First-principles data

compound	symmetry	theory	remark	Pugh ratio (K/G)	longitudinal elastic wave velocity (v<sub>l</sub>) [km s⁻¹]	shear-wave speed c<sub>s</sub> [km s⁻¹]	mean sound speed [km s⁻¹]	θ<sub>Debye</sub> [K]	κ<sub>L</sub>,min [W m⁻¹ K⁻¹]	experiment
monoclinic barium lanthanum fluoride (BaLaF<sub>5</sub>)	C2/c	r²SCAN	-	3.80	4.06	1.79	2.02	236	0.66	-
orthorhombic tantalum nickel boride (TaNiB<sub>2</sub>)	Pnma	r²SCAN	metallic, and in good metals electrons carry most of the heat	1.53	7.02	4.15	4.60	647	1.9	-
orthorhombic copper magnesium vanadium oxide (CuMgVO<sub>4</sub>)	Cmcm	r²SCAN	-	2.42	6.78	3.50	3.92	525	1.6	-
triclinic In-Ga-Sn compound In<sub>3</sub>Ga<sub>4</sub>Sn<sub>2</sub>	P-1	r²SCAN	metallic, and in good metals electrons carry most of the heat	6.28	2.91	1.05	1.20	123	0.34	-
tetragonal Sc-Zr-Ga compound ScZrGa<sub>6</sub>	P4/mmm	r²SCAN	metallic, and in good metals electrons carry most of the heat	2.57	4.59	2.32	2.60	302	0.78	-
hexagonal Y<sub>4</sub>N<sub>3</sub>S	P6<sub>3</sub>/mmc	r²SCAN	metallic, and in good metals electrons carry most of the heat	1.43	7.10	4.27	4.72	556	1.4	-
CaMn4Al8	I4/mmm	r²SCAN	metallic, and in good metals electrons carry most of the heat	1.19	6.74	4.24	4.67	552	1.3	-
tetragonal Y-Ni-Ga compound YNi<sub>4</sub>Ga<sub>8</sub>	I4/mmm	r²SCAN	metallic, and in good metals electrons carry most of the heat	1.88	5.32	2.97	3.31	407	1.1	-
rhombohedral strontium indium aluminum oxide (Sr<sub>3</sub>InAlO<sub>6</sub>)	R-3c	r²SCAN	-	1.71	6.27	3.59	3.99	499	1.3	-
orthorhombic Pr<sub>4</sub>O<sub>4</sub>Se<sub>3</sub>	Amm2	r²SCAN	-	2.52	4.55	2.32	2.60	282	0.68	-
tetragonal silver gallium telluride	I-42d	r²SCAN+rVV10	-	2.82	3.49	1.71	1.92	184	0.40	longitudinal speed of sound = 2.99 km/s, Debye temperature = 212 K (chalcopyrite)
tetragonal bismuth scandium selenide (BiScSe)	P4/nmm	r²SCAN+rVV10	metallic, and in good metals electrons carry most of the heat	1.57	3.74	2.19	2.43	247	0.53	-
C4H14F5N2Sc	Ibam	r²SCAN+rVV10	-	2.43	5.43	2.80	3.14	464	1.5	-
triclinic lanthanum iron rhenium oxide (La<sub>5</sub>FeRe<sub>3</sub>O<sub>16</sub>)	P-1	r²SCAN+U	-	2.49	5.35	2.74	3.07	388	1.1	-
triclinic La<sub>3</sub>CI<sub>5</sub>	P-1	r²SCAN+rVV10	-	1.70	2.63	1.51	1.68	149	0.28	-
monoclinic cobalt palladium telluride (CoPdTe<sub>4</sub>)	P2/m	r²SCAN+rVV10	metallic, and in good metals electrons carry most of the heat	2.09	3.40	1.84	2.05	213	0.48	-